DFT results

rhombohedral intermetallic CoFe (R-3m, No. 166); MEAM (force field); volume 12 Å³/atom [lab value: CoFe (Pm-3m): volume = 11.66 Å³/atom (diffraction)]
rhombohedral indium aluminum oxide (InAlO3) (R3m, No. 160), ε_biax = -3% in the (11-20) plane; AM05; volume 11 Å³/atom